Computed values

DFT (LDA) predicts that the NiAs-type chromium monoantimonide (10-10) surface (slab thickness = 10.1 Å) has a net spin moment of 1.28 Bohr magnetons per atom. PET-OMAD-S (machine-learned potential) predicts that the orthorhombic Pt<sub>2</sub>SiGe (010) surface [Pmc2<sub>1</sub>] (slab thickness = 6.1 Å) has a surface energy γ of 1.84 J m⁻². HSE06@PBE predicts that the (11-20) surface of SnGeSSe [R3m] (8.0 Å film) has a calculated minimum vertical band gap of 1.626 eV. DFT (r2SCAN) gives neutral antisite bromine on the platinum sublattice in trigonal PtPBr [P3m1] (27-atom supercell) (remark: doubtful: the average over energy may be far from the value at the Fermi level itself, and can even change the other way) a DOS within ~0.4 eV of E<sub>F</sub> of 0.136 states/eV per atom. GFN1-xTB (tight binding) predicts that orthorhombic GeSi<sub>7</sub> [Fmm2] has a cell volume per atom of 22.3 Å³ per atom. RPBE gives the trigonal Cd<sub>3</sub>SSe<sub>2</sub> (11-20) surface [P-3m1] (slab thickness = 5.9 Å) a DOS within ~0.2 eV of E<sub>F</sub> of 0.315 states/eV per atom. HSE06@PBE gives a nanosheet of trigonal InGaSeTe [P3m1] (1L nanosheet) (remark: doubtful) a valence band maximum below the vacuum level of 5.49 eV. DFT-PBE predicts that the monoclinic Co<sub>2</sub>Cu (001) surface [P2/m] (slab thickness = 18.5 Å) has a calculated energy band gap of 0.00 eV. DFT-PBEsol predicts that CoCu3Sn4 [P-3m1] has a cell volume per atom of 17.7 Å³ per atom. SevenNet-0 (machine-learned potential) predicts that monoclinic GeSi<sub>2</sub>C<sub>2</sub>Sn [Cm] (remark: doubtful: it relaxed to a cell whose proportions differ from the given one's by over 8%; without LO-TO splitting) has a top zone-centre optical mode of 757 cm-1. MACE-MPA-0+D3(BJ) (machine-learned potential) predicts that monoclinic hafnium germanate [Pc] has a formation energy per atom of -2.80 eV atom⁻¹. DFT-PBEsol predicts that ScAg2Al [Fm-3m] has a cell length a of 6.510 angstrom, a crystal density of 6.927 g cm⁻³, a mean nearest-neighbour distance of 2.819 angstrom and a minimum nearest-neighbour distance of 2.819 angstrom. Experimentally, it has a = 6.564 Å. DFT-PBE predicts that the monoclinic BaNi<sub>2</sub>As<sub>2</sub> (110) surface [C2/m] (slab thickness = 11.8 Å) has a DOS within ~0.2 eV of E<sub>F</sub> of 0.602 states/eV per atom. GLLB-SC gives As2Se3 [C2/m] a calculated energy band gap of 0.87 eV. Experiment gives As2Se3 (amorphous) an optical gap of 1.76 eV (298 K, Tauc gap). DFT-PBE predicts that a neutral Ba interstitial in Ba2As2Se5 [P21] (36-atom cell, from the pure elements) has a formation energy of -1.23 eV. DFT (LDA) predicts that the (010) surface of alpha-HGaO2 [Pnma] (4.5 Å film) has a valence band maximum below the vacuum level of 8.59 eV. hybrid DFT (HSE06) predicts that 2H-SiC [P63mc] has a calculated width of the largest electronic gap close to E<sub>F</sub> of 3.189 eV and a calculated energy separation between the highest filled and lowest empty states of 3.189 eV. In the lab, it shows a band gap of 3.2 eV (2H). RPBE gives the tetragonal InGaN<sub>2</sub> (110) surface [I-42d] (slab thickness = 5.1 Å) a conduction band minimum below the vacuum level of 4.16 eV. DFT-PBEsol predicts that monoclinic Si<sub>3</sub>C<sub>2</sub>Ge [C2] has a cell length a of 10.43 angstrom, a cell parameter along the b axis of 4.723 angstrom, a length of lattice vector c of 6.772 angstrom, a crystal density of 3.776 g cm⁻³, a mean nearest-neighbour distance of 1.986 angstrom and a cell angle beta (conventional cell) of 107.5 degrees. PBE0 predicts that a neutral nitrogen monovacancy in monoclinic Ge<sub>2</sub>N<sub>2</sub>O [Cm] (30-atom supercell) has a calculated energy separation between the highest filled and lowest empty states of 1.811 eV, a total magnetic moment per cell of 1 μ_B and a highest spin magnetic moment among all atomic sites of 0.203 μ_B. optB88-vdW predicts that the trigonal Ge<sub>3</sub>Si (11-20) surface [P3m1] (6.0 Å thick hydrogen-passivated film) has a calculated energy band gap of 1.97 eV. PBE+D3(BJ) predicts that a chlorine-for-tellurium substitution (site 1 of 3) in trigonal Pt<sub>4</sub>Se<sub>5</sub>Te<sub>3</sub> [P3m1] (sublattice concentration 1/9) has a cell length a of 3.872 angstrom, a length of lattice vector c of 19.59 angstrom, an average bond length at the dopant site (3 nearest neighbors) of 2.600 angstrom and a relative change in volume per atom of -0.386 %. DFT (r2SCAN) predicts that rhombohedral Li<sub>2</sub>TaNbO<sub>6</sub> [R3] has a Debye temperature Θ<sub>D</sub> from the average sound velocity of 545.7 K. DFT-PBE gives orthorhombic HfWO<sub>4</sub> [Cmmm] a DOS within ~0.2 eV of E<sub>F</sub> of 0.747 states/eV per atom. DFT-PBE gives the orthorhombic SrPtIn<sub>2</sub> (001) surface [Cmcm] (slab thickness = 8.0 Å) a surface energy γ of 0.81 J m⁻². revPBE predicts that the trigonal CdMnTe<sub>2</sub> (11-20) surface [P-3m1] (slab thickness = 6.2 Å) (remark: doubtful: it includes the strain energy of another functional's geometry) has a surface energy γ of 0.24 J m⁻². PBEsol+D3(BJ) gives a sheet of BiSbSeTe2 [P21/m] (3 layers) a conduction band minimum below the vacuum level of 4.60 eV. PBE+D3(BJ) gives a nanosheet of rhombohedral Sb<sub>2</sub>SeTe<sub>2</sub> [R3m] (thickness of 2 layers) (remark: doubtful) a conduction band minimum below the vacuum level of 4.09 eV. hybrid DFT (HSE06) gives rhombohedral GeBi<sub>2</sub>Se<sub>4</sub> [R3m] a calculated minimum vertical band gap of 0.472 eV. PW91 predicts that the monoclinic GeSiN<sub>2</sub>O (001) surface [P2<sub>1</sub>] (slab thickness = 9.6 Å) has a valence band maximum below the vacuum level of 6.53 eV. SevenNet-l3i5 (machine-learned potential) predicts that a neutral tellurium monovacancy in α-tellurium(IV) oxide (24-site supercell, μ_Te at the Te-rich limit) has a formation energy of 4.96 eV. DFT-PBEsol predicts that the orthorhombic AuCuSn<sub>2</sub> (010) surface [Pnnm] (slab thickness = 3.6 Å) has a mean nearest-neighbour distance of 2.626 angstrom, a slab thickness d between the centres of the outermost atoms of 1.787 angstrom and a minimum nearest-neighbour distance of 2.623 angstrom.